DFT results

When rhombohedral La2BrCl2 (R3m, #160) is calculated with HSEsol, the magnetization M is 0.1 μB per atom.

When CuMn2O4 (Imma) is calculated with r2SCAN+rVV10, the atomic volume is 10 Å3/atom. When CuMn2O4 (Fd-3m) is measured, the volume is 10.25 Å³/atom (diffraction).

We ran G0W0@r2SCAN, before the exciton on triclinic Ba2ZnB6O12 (P-1, #2) and found that its one-shot GW bandgap before subtracting the exciton binding energy is 7.28 eV.

When Cs2CoO3 (C2/m) is calculated with r2SCAN+U, the maximum local moment m_max is 2.84 μ_B, the μ_0M_s is 0.00 T and the ferromagnetic stabilization energy relative to the lowest competing magnetic order is -299 meV per magnetic atom.

When tetragonal Cu3FeS4 (I-42m, #121) is calculated with DFT (PBE), the formation energy from the elements is -0.3 eV atom⁻¹.

When orthorhombic BeMnAlO4 (Pnma, #62) is calculated with r2SCAN+U, the computed energy gap is 1.3 eV.

When monoclinic GaAl2CrO6 (Cm, #8) is calculated with r2SCAN+U, the atomic volume is 10 Å3/atom.

When cubic KAlH4 (F-43m, #216) is calculated with HSE06 hybrid DFT, the computed energy gap is 5.7 eV.

We ran r2SCAN+U on triclinic Na3VNF5 (P-1, #2) and found that its atomic volume is 13 Å3/atom.

We ran HSE06 hybrid DFT on Cs3Sb2F9 (P-3m1) and found that its computed minimum direct band gap is 4.06 eV.

We ran r2SCAN meta-GGA on KScBr4 (C2/c) and found that its magnetization M is 0.0 μB per atom.

We ran r2SCAN+rVV10 on cubic Cs2NaSbBr6 (Fm-3m, #225) and found that its formation energy from the elements is -1.5 eV atom⁻¹.

When orthorhombic LuTeF (Pnma, #62) is calculated with HSE06 hybrid DFT, the computed minimum direct band gap is 2.84 eV.

We ran r2SCAN meta-GGA on MnBeB (Cmcm) and found that its atomic volume is 8 Å3/atom.

When KNaCoO3 (I4mm) is calculated with r2SCAN+U, the maximum local moment m_max is 2.87 μ_B, the μ_0M_s is 0.00 T and the ferromagnetic stabilization energy relative to the lowest competing magnetic order is -114.5 meV per magnetic atom.

We ran r2SCAN meta-GGA on Ba2NF (Cccm) and found that its magnetization M is 0.0 μB per atom.

When rhombohedral LiTaS2 (R3m, #160) is calculated with r2SCAN meta-GGA, the atomic volume is 16 Å3/atom.

When orthorhombic LuYSc2O6 (Pmn21, #31) is calculated with r2SCAN meta-GGA, the atomic volume is 12 Å3/atom.

When orthorhombic RbFeOBr2 (Pbcm, #57) is calculated with r2SCAN+rVV10, the magnetization M is 0.0 μB per atom.

We ran r2SCAN meta-GGA on tetragonal TlCu2InS4 (I-4, #82) and found that its density is 5.48 g cm⁻³, its cohesive energy is 3.49 eV atom⁻¹ and its N(E_F) is 0.008 per eV per atom.

When cubic Co3NbN4 (P-43m, #215) is calculated with r2SCAN meta-GGA, the density is 6.06 g cm⁻³, the ΔE vs. competing phases is 133 meV atom⁻¹, the cohesive energy is 5.20 eV atom⁻¹ and the N(E_F) is 0.19 per eV per atom.

We ran r2SCAN meta-GGA on monoclinic CsRb2InF6 (Pc, #7) and found that its computed energy gap is 6.3 eV.

When monoclinic KNaV2N4 (P21/m, #11) is calculated with r2SCAN+rVV10, the computed minimum direct band gap is 0.07 eV.

We ran r2SCAN meta-GGA on CdSbO2F (P21/m) and found that its atomic volume is 16 Å3/atom.